When Nb2AuC (R3m) is calculated with r2SCAN+SOC, the calculated energy gap is 0.00 eV. When defect zinc-blende Si3P4 (+1.5% biaxial strain in the (110) plane) is calculated with PBE0-1/3, the calculated energy gap is 2.11 eV. When Hf4N (Pm-3m) (-2.25% uniaxial strain along [001]) is calculated with HSE03, the calculated energy gap is 0.00 eV. We ran HSE06@PBE on WSTe (R3m) (at 1 GPa) and found that its calculated energy gap is 0.92 eV. We ran r2SCAN on NiCu4 (I4/m) (+2.4% biaxial strain in the (001) plane, other dimensions held) and found that its calculated energy gap is 0.00 eV. Measurements on unstrained Cu0.8Ni0.2 (alloy) find a band gap of 0 eV (metallic, no gap). When AlB3P2Bi2 (Cmm2) is calculated with HSE06, the calculated energy gap is 0.00 eV. We ran HSE06 on HfTi2Fe3Al6 (Imm2) (on the lattice of HfTi2Ru3Al6) and found that its calculated energy gap is 0.73 eV. We ran optB86b-vdW on IrRu7 (Fm-3m) (on the lattice of IrPt7) and found that its calculated energy gap is 0.00 eV. We ran HISS on 2H-NbS2 and found that its calculated energy gap is 0.00 eV. In the lab, NbS2 (P63/mmc) shows a band gap of 0 eV (a metal, no gap). When Cs2Rb2AuI2Cl (P2/m) is calculated with r2SCAN+D4, the calculated energy gap is 3.68 eV. When In4N2PAs (Pm) is calculated with SCAN, the calculated energy gap is 0.00 eV. When CuSn2GaO4 (C2/m) (+3% uniaxial strain along [001], other dimensions held) is calculated with r2SCAN, the calculated energy gap is 1.28 eV.